Computed values

compound, symmetry, case, theory, remark, result, experiment
MgZnO2, Pmc21, -2% uniaxial strain along [100], PET-OMat-S+D3(BJ) (machine-learned potential), -, softest optical mode frequency at q = 0 (negative if unstable) 94.43 cm-1, -
zirconium mononitride, P6_3/mmc, -, DFT-PBE, -, N(E) within ~0.2 eV of E_F 0.275 states/eV per atom; G_H 143.3 GPa; aggregate Young's modulus Y (VRH) 359.9 GPa; elastic stiffness coefficient c11 472.7 GPa; elastic stiffness coefficient c12 139.4 GPa; elastic stiffness coefficient c13 118.8 GPa, "ZrN (Fm-3m): shear modulus = 160 GPa; ZrN (fcc, Fm-3m): Young's modulus = 510 GPa"
Pt2SnTe6, P-3m1, -1% axial strain in the [1-100] direction, PBE+D3(BJ)-ATM, -, N(E) within ~0.2 eV of E_F 0.481 states/eV per atom; energy difference ΔE with respect to the unstrained lattice 0.613 meV/atom; uniaxial normal stress (compression negative) -0.734 GPa, -
AlGaPSb, R3m, under biaxial strain of -0.75% in the (0001) plane, DFT-PBEsol, -, relative change in the (0001) interplanar spacing 0.373 %, -
NbO8Sc2Ta, P2, -2.4% axial strain in the [100] direction, DFT (LDA), -, energy difference ΔE with respect to the unstrained lattice 2.870 meV/atom; uniaxial normal stress (compression negative) -3.313 GPa, -
FN2RbW, P4/mmm, -, DFT-PBE, -, N(E) within ~0.2 eV of E_F 0.349 states/eV per atom, -
antimony sulfide, R-3m, -, PBE0, -, computed E_g^dir 1.103 eV, "Sb2S3 (Pnma): smallest direct gap = 1.72 eV (single crystal, direct, optical absorption)"
stannic oxide, P4_2/nmc, -, revPBE, -, V/N 12.2 Å³ per atom, SnO2 (P42/mnm): volume = 11.97 Å³/atom (diffraction)
C7GeSi4, P-6, +1.5% [11-20]/[1-100] shear strain, PBE+D3(BJ), -, mean nearest-neighbor separation 1.672 Å; minimum first-shell coordination distance d_min of Ge 1.940 Å; longest Ge bond length in the first coordination shell 1.956 Å, -
AlAsGaSb, Pmm2, -, DFT-PBEsol, -, V/N 25.7 Å³ per atom, -
CuPd2Sn, P-6m2, -, DFT-PBEsol, -, V/N 17.6 Å³ per atom, -
O3PbTl2, Cmcm, -, MACE-MPA-0 (machine-learned potential), without LO-TO splitting, highest Γ-point phonon frequency 529 cm-1, -